Calculated properties

* SrCuTeO6 [#162]: DFT-HSE06 calculated energy band gap 0.00 eV
* V3Zn2 [#139], under uniaxial strain of +1.5% in the [110] direction, other dimensions fixed: N12 calculated energy band gap 0.00 eV
* Co4VGe [#26]: PET-OMat-S (machine-learned potential) (remark: doubtful: the cells may differ in a second way, such as a distortion that only some of them made, so their differences needn't come from the stated change) V/N 11.3 Å³ per atom
* MnFe5GeGa [#38], ε_[010] = +1%, uniaxial: DFT-HSE06 calculated energy band gap 0.00 eV
* CoPd2 [#12], AFM stacking of FM (010) layers: PBEsol+SOC magnetic moment 0.00 Bohr magnetons per atom
* CdBe7S5Se3 [#156]: vdW-DF2 threshold energy for strong absorption (10 per micrometer) 4.378 eV, reflectance (589 nm) 19.15 %, refractive index at a wavelength of 589 nm 2.555, extinction coefficient at 589 nm 0.051, refractive index at a wavelength of 193 nm 3.555, extinction coefficient at 193 nm 2.127
* In2BSbAs2 [#44], ε_[100] = +0.5%, uniaxial: DFT-PBEsol V/N 24.6 Å³ per atom
* MgZn5STe3Se2 [Pm]: DFT (LDA) electron band mass 0.11 mₑ
* AgSbS16F6 [#15], at 1 GPa: DD-r2SCANH calculated direct gap Eg,dir 4.338 eV
* ZrSc2Pt3Hg3 [Amm2]: HSE12 V/N 19.2 Å³ per atom
* scheelite-type BaWO4 [I41/a]: r2SCANh calculated direct gap Eg,dir 6.136 eV
* BaYAgSe3 [#63], +2% equibiaxial strain in (001): MACE-MPA-0 (machine-learned potential) V/N 28.4 Å³ per atom; vs expt.: unstrained BaYAgSe3 (Cmcm): volume 26.36 Å³/atom (diffraction)
* NaCrHfO4 [#26]: PBE+U lattice parameter a 3.124 Å, b 11.04 Å, lattice parameter c 9.394 Å
* zinc-blende SiSn, +1.5% equibiaxial strain in (111): GW (G0W0 from r2SCAN) calculated energy band gap 0.73 eV
* Si3GeC4 [P3m1]: HSE12 calculated energy band gap 3.00 eV
* Ba2SrO3 [#71], ordered variant in Imm2: SevenNet-0 (machine-learned potential) energy relative to the Immm ordering 0.000 meV per atom
* LuAuPd4 [#216]: DFT-HSE06 calculated energy band gap 0.00 eV
* LiCuZnHfS4 [P222], +2% uniaxial strain along [010], other dimensions held: DFT-PBEsol direction-averaged hole mass mh (harmonic mean) 1.311 mₑ, E(ε) − E(0) 1.670 meV per atom, uniaxial stress (+ tensile, − compressive) 1.449 GPa
* MgPtGa [#107]: revTPSS ΔEf -0.62 eV per atom
* In8B2AsPSb8 [#21]: DFT-r2SCAN density 5.623 g/cc, average nearest-neighbour interatomic distance 2.634 Å, lattice parameter a 6.135 Å, b 31.70 Å, lattice parameter c 6.135 Å, average of the 4 shortest interatomic distances from the B site 2.476 Å
* C4H10N4S2 [#2], at 4 GPa: r2SCAN+D3(BJ) (remark: doubtful) direction-averaged hole mass mh (harmonic mean) 1.922 mₑ
* CdHgZn2S4 [#121]: PET-MAD-S 1.6 (machine-learned potential) bulk modulus B0 66 GPa
* Cu2Ge [P4/nmm]: DFT-HSE06 (remark: doubtful: it includes the strain energy of another functional's geometry) ΔEf 0.07 eV per atom
* TaPd3 [#59]: EAM (force field) V/N 15.8 Å³ per atom; vs expt.: TaPd3 (I4/mmm): volume 15.01 Å³/atom (diffraction)